formula & space group & functional & result & lab value \\
\hline
K$_3$Cu$_3$P$_2$ & R-3m & PBE & volumetric mass density 3.20 g/cc; formation energy ΔE$_{cp}$ relative to the most competing phases -52 meV per atom; energy of cohesion 2.86 eV per atom & - \\
CsCl-type RbI & - & r²SCAN+rVV10 & net magnetic moment μ 0.0 Bohr magnetons per atom & - \\
ordered Zr$_3$Hg$_{0.5}$Cd$_{0.5}$ & P4/mmm & r²SCAN+rVV10 & volumetric mass density 8.03 g/cc; energy of cohesion 4.87 eV per atom; density of states at the Fermi level 0.946 per eV per atom & - \\
IrIBr$_2$ & C2/m & r²SCAN+rVV10 & net magnetic moment μ 0.0 Bohr magnetons per atom & - \\
Rb$_2$MnS$_4$ & I4$_1$/amd & r2SCAN & calculated energy band gap 0.9 eV & - \\
β-TeO$_3$ & - & diffusion Monte Carlo on cohesion (with LDA's fixed nodes, against r²SCAN) & DMC correction to the cohesive energy -0.39 eV per atom & - \\
MgVO$_3$ & Cmcm & r²SCAN+rVV10 & volume 14 Å3/atom & MgVO3 (Cmmm): volume = 13.88 Å³/atom (diffraction) \\
Ta$_2$IrB$_2$ & P4/mbm & PBE & ΔE$_f$ -0.7 eV per atom & - \\